When Au₄InBi (space group R3) is calculated with DFT (PBEsol), the length of lattice vector a is 5.549 Å, the cell length c is 13.59 Å, the density ρ is 15.29 g/cc and the mean nearest-neighbour distance is 2.859 Å.

When CdZrH₆ (space group R-3m) is calculated with DFT (PBEsol), the length of lattice vector a is 3.366 Å and the density ρ is 5.904 g/cc.

When Fe₃Co₂Ni₇ (space group Pmmm) is calculated with DFT (PBE), the length of lattice vector a is 3.512 Å, the length of lattice vector b is 3.594 Å, the cell length c is 10.52 Å, the density ρ is 8.706 g/cc, the mean nearest-neighbour distance is 2.476 Å and the shortest Fe nearest-neighbour distance is 2.462 Å.

When WC-type niobium mononitride (under uniaxial strain of -1% in the [0001] direction) is calculated with DFT (LDA), the length of lattice vector a is 2.925 Å, the cell length c is 2.811 Å, the density ρ is 8.524 g/cc, the mean nearest-neighbour distance is 2.197 Å, the shortest Nb nearest-neighbour distance is 2.197 Å and the maximum distance from Nb to its first-shell neighbors is 2.197 Å. When unstrained NbN (WC type, P-6m2) is measured, a = 2.95 Å (Nb-rich limit of homogeneity range). When unstrained NbN (cubic, Fm-3m) is measured, the density is 8310 kg/m³.

We ran DFT (PBE) on TiPdSi2 (space group P21/m) (+0.8% biaxial strain in the (100) plane) and found that its length of lattice vector a is 4.871 Å, its length of lattice vector b is 3.573 Å, its cell length c is 7.037 Å, its density ρ is 5.718 g/cc, its mean nearest-neighbour distance is 2.440 Å and its shortest Ti nearest-neighbour distance is 2.573 Å.

When PdO2 (space group P42/mnm) (at 4 GPa) is calculated with DFT (PBE), the length of lattice vector a is 4.550 Å, the cell length c is 3.193 Å, the density ρ is 6.955 g/cc, the mean nearest-neighbour distance is 1.985 Å, the shortest O nearest-neighbour distance is 1.985 Å and the maximum distance from O to its first-shell neighbors is 2.016 Å. As measured, PdO2 (P42/mnm) at ambient pressure has a = 4.483, c = 3.101 Å (powder). As measured, PdO2 (rutile, P42/mnm) at ambient pressure has a density of 7.44 g/cm³ (powder, pycnometric).

When MnFeTi₂O₆ (space group R3) is calculated with DFT (PBEsol) (remark: not the ground state), the length of lattice vector a is 5.094 Å, the cell length c is 13.78 Å, the density ρ is 4.866 g/cc and the mean nearest-neighbour distance is 1.915 Å.

When Ti₆BSi₂ (space group P-62m) is calculated with DFT (PBE), the length of lattice vector a is 6.788 Å, the cell length c is 3.315 Å, the density ρ is 4.446 g/cc and the mean nearest-neighbour distance is 2.503 Å. Measurements on it find a = 6.803, c = 3.337 Å (polycrystal, 295 K, X-ray diffraction).

We ran DFT (PBE) on orthorhombic calcium chloride (space group Pnnm) ((010) plane strained biaxially by -1.2%) and found that its length of lattice vector a is 6.324 Å and its cell length c is 4.146 Å. As measured, CaCl2 (Pnnm) has a = 6.24, c = 4.2 Å (on the paper's own axes).

When EuGeN₂ (space group P3m1) is calculated with DFT (PBEsol), the length of lattice vector a is 3.473 Å, the cell length c is 5.881 Å, the density ρ is 6.828 g/cc, the mean nearest-neighbour distance is 1.988 Å, the shortest Eu nearest-neighbour distance is 2.255 Å and the maximum distance from Eu to its first-shell neighbors is 2.489 Å.

We ran PBE+D3(BJ) on Re₃S₄Cl (space group P-1) ((001) plane strained biaxially by +1.5%) and found that its length of lattice vector a is 6.439 Å, its length of lattice vector b is 6.492 Å, its cell length c is 8.534 Å, its density ρ is 7.315 g/cc, its mean nearest-neighbour distance is 2.385 Å and its shortest Re nearest-neighbour distance is 2.328 Å.

We ran DFT (PBEsol) on ordered Sn₀.₇₅Si₀.₂₅O₂ (space group R-3) and found that its length of lattice vector a is 6.907 Å, its cell length c is 8.818 Å, its density ρ is 7.003 g/cc and its mean nearest-neighbour distance is 1.905 Å.

When AlNbO4 (space group Imm2) (+3% biaxial strain in the (001) plane) is calculated with DFT (PBE), the length of lattice vector a is 3.935 Å, the length of lattice vector b is 6.211 Å, the cell length c is 8.443 Å, the density ρ is 2.959 g/cc, the mean nearest-neighbour distance is 1.841 Å and the shortest Al nearest-neighbour distance is 1.794 Å.

We ran DFT (r2SCAN) on Pb₂AlBiO₆ (space group Fm-3m) (P = 4 GPa) and found that its length of lattice vector a is 7.936 Å, its density ρ is 9.919 g/cc, its mean nearest-neighbour distance is 2.097 Å, its shortest Pb nearest-neighbour distance is 2.807 Å, its maximum distance from Pb to its first-shell neighbors is 2.807 Å and its volumetric change is -2.347 %.

We ran DFT (PBE) on SnGe2Se3 (space group C2/m) (at 6 GPa) and found that its length of lattice vector a is 20.64 Å, its length of lattice vector b is 3.969 Å, its cell length c is 6.907 Å, its density ρ is 6.230 g/cc, its mean nearest-neighbour distance is 2.768 Å and its shortest Ge nearest-neighbour distance is 2.735 Å.

We ran DFT (PBE) on Al₅InN₆ (space group P31m) ((0001) plane strained biaxially by +1.5%) and found that its length of lattice vector a is 5.625 Å, its cell length c is 5.104 Å, its density ρ is 3.963 g/cc, its mean nearest-neighbour distance is 1.932 Å, its shortest Al nearest-neighbour distance is 1.893 Å and its maximum distance from Al to its first-shell neighbors is 1.966 Å.